Formula  Symmetry  System  Theory  Remark  Highest zone-center phonon [cm-1]  measured
trigonal rubidium platinum carbide (Rb2PtC2)  P-3m1  -  DFT (PBE)  without LO-TO splitting  1776  highest zone-centre phonon 1833 cm⁻¹ (powder, Raman)
tetragonal AlPS4  P-42c  biaxial ε_∥ = +3%, (001) plane  PBE+D3(BJ)  without LO-TO splitting  569  -
cubic Laves phase ScAl2  -  under an applied pressure of 5 GPa  PET-OMAD-S (machine-learned potential)  without LO-TO splitting  511  -
2H-CuInO2  P6_3/mmc  +1.6% equibiaxial strain in (11-20), other strain components zero  DFT (PBE)  without LO-TO splitting  634  unstrained CuInO2 (3-layer polytype, R-3m): highest zone-centre phonon 678 cm⁻¹ (powder, Raman)
hexagonal nickel boride (NiB)  P6_3/mmc  -  DFT (PBE)  without LO-TO splitting  1013  -
orthorhombic CuCoAl intermetallic  Pmmm  -  DFT (PBE)  without LO-TO splitting  411  -
orthorhombic lithium carbide (LiC)  Immm  biaxial ε_∥ = +3%, (001) plane  PBE+D3(BJ)  without LO-TO splitting  1848  unstrained LiC (Immm): highest zone-centre phonon 1872 cm⁻¹ (powder, Raman at room temperature)
hexagonal Sc2TaSbN4  P-6m2  -  PET-MAD-S 1.6 (machine-learned potential)  without LO-TO splitting  679  -
hexagonal indium copper aluminum oxide (InCuAl2O4)  P-6m2  -  DFT (PBE)  without LO-TO splitting  761  -
orthorhombic ordered Ge0.5Si0.5O2  Cmmm  biaxial ε_∥ = +1.5%, (001) plane  DFT (PBE)  without LO-TO splitting  826  -
rhombohedral cesium hafnium titanium chloride (Cs4HfTiCl12)  R-3m  -  PET-OMat-S (machine-learned potential)  without LO-TO splitting  338  -
orthorhombic Fe3Co5 intermetallic  Pmm2  -  MACE-MPA-0 (machine-learned potential)  without LO-TO splitting  273  -
AuCuO  Cmme  -  DFT (PBEsol)  without LO-TO splitting  673  -
HfAsI  P3m1  +1% biaxial strain in the (0001) plane  PBE+D3(BJ)  without LO-TO splitting  210  -
monoclinic Fe4Pd2PtNi intermetallic  C2/m  -  MACE-MPA-0 (machine-learned potential)  without LO-TO splitting  247  -
rhombohedral ZrSnSi8C10  R3m  -  PET-MAD-S 1.6 (machine-learned potential)  without LO-TO splitting  916  -
rhombohedral tin lead selenide (SnPbSe2)  R-3m  -3.6% equibiaxial strain in (10-10), other strain components zero  PET-MAD-S 1.6 (machine-learned potential)  without LO-TO splitting  150  -
orthorhombic SiSe2  Ibam  +3% biaxial strain in the (100) plane  PET-OMat-S+D3(BJ) (machine-learned potential)  without LO-TO splitting  478  unstrained SiSe2 (bulk chain structure of edge-sharing tetrahedra, Ibam): highest zone-centre phonon 515 cm⁻¹ (Raman)
tetragonal aluminum scandium indium nitride (AlSc2InN4)  P4/mmm  -  SevenNet-0 (machine-learned potential)  without LO-TO splitting  537  -
tetragonal CsO2  -  biaxial ε_∥ = +2%, (001) plane  r2SCAN meta-GGA  without LO-TO splitting  1208  unstrained CsO2 (I4/mmm): highest zone-centre phonon 1137 cm⁻¹ (300 K, Raman)
tetragonal Cu2CdGeSe4  I-42m  -  DFT (PBE)  without LO-TO splitting  246  Cu2CdGeSe4 (Pmn21): highest zone-centre phonon 277 cm⁻¹ (powder, 295 K, micro-Raman)
tetragonal MnFe2Ni3 intermetallic  P4/mmm  -  MACE-MPA-0 (machine-learned potential)  without LO-TO splitting  248  -
trigonal Nb2Mo2CO3  P3m1  -  PET-MAD-S 1.6 (machine-learned potential)  without LO-TO splitting  689  -
rock salt TiN  -  biaxial ε_∥ = +0.75%, (110) plane  MEAM (force field)  without LO-TO splitting  544  -